Compound & Symmetry & Theory & Remark & Formation energy from the elements [eV atom⁻¹] & lab value \\
\hline
Al5AsSb4 & P4/mmm & LAK & doubtful: it includes the strain energy of another functional's geometry & 0.46 & - \\
TmTbFe17 & R3m & DFT (PBE) & - & -0.01 & - \\
FeNiNaAs₂ & I4̄m2 & DFT (PBE) & - & -0.32 & - \\
Mg₆SSe₅ & R3 & r2SCAN+D3(BJ) & - & -1.51 & - \\
M-yttrium tantalate & - & DFT (PBEsol) & - & -3.33 & formation enthalpy -2067 kJ/mol (powder, 298 K, oxide melt solution calorimetry) \\
Cd2SeTe & Pmc21 & DFT (PBEsol) & - & -0.46 & - \\
ordered In₀.₇₅Ga₀.₂₅Sb & P4̄3m & PBE+D3 & - & -0.14 & - \\
SnTi₂Li₄SiO₁₀ & P4̄m2 & SevenNet-l3i5 (machine-learned potential) & - & -2.45 & - \\
ordered ZnS₀.₈Se₀.₂ & I4̄m2 & RPBE & - & -0.71 & - \\
TiZrCa₂O₆ & I4/m & r2SCAN meta-GGA & doubtful: it includes the strain energy of another functional's geometry & -3.51 & - \\
Ge₇C & R3 & SevenNet-l3i5 (machine-learned potential) & - & 0.33 & - \\
Sn₂Cu₃Ni₃ & Pm & DFT (PBE) & - & -0.09 & - \\
BiSbSeTe₂ & Imm2 & PBE+D3 & doubtful: it includes the strain energy of another functional's geometry & -0.05 & - \\
Al₂GaN₂As & P3m1 & DFT (PBE) & - & -0.43 & - \\
Al₂CuNi₂Ir & P4̄m2 & DFT (PBEsol) & - & -0.10 & - \\
ordered W₀.₅Mo₀.₅ & R3̄m & DFT-LDA & - & 0.40 & - \\
YScO₃ & R3c & r2SCAN meta-GGA & doubtful: it includes the strain energy of another functional's geometry & -3.88 & - \\
Pb5C4Ge & R3m & PET-OMat-S (machine-learned potential) & doubtful: it includes the strain energy of another functional's geometry & 1.26 & - \\
CoGe2 & Cmce & DFT (PBEsol) & - & -0.24 & - \\
Zr₂N₂O & I4/mmm & r2SCAN meta-GGA & - & -2.41 & - \\
Ni₂Pd₃Co & Amm2 & TPSS & doubtful: it includes the strain energy of another functional's geometry & 0.10 & - \\
In4AlSb5 & Cm & DFT (PBE) & - & -0.13 & - \\
PdP₆H₁₂O₄ & C2/m & revTPSS & doubtful: it includes the strain energy of another functional's geometry & -0.38 & - \\
TiHfPbSrO₆ & I4̄ & DFT (PBEsol) & doubtful: it includes the strain energy of another functional's geometry & -3.12 & - \\